Formula  Symmetry  Case  measured  Method  Atomic volume [A^3/atom]
SnSi2Ge3  Cm  -2% biaxial strain in the (001) plane  -  r²SCAN  22.9
Ti4ZnAlN2  P-6m2, No. 187  -  -  TM  13.0
In2Ga2S5Se  C2  -  -  GGA-PBEsol  20.5
CuAu-type AgInS2  -  -  AgInS2 (R-3m): volume = 19.76 Å³/atom (diffraction)  MACE-MPA-0+D3(BJ) (machine-learned potential)  24.3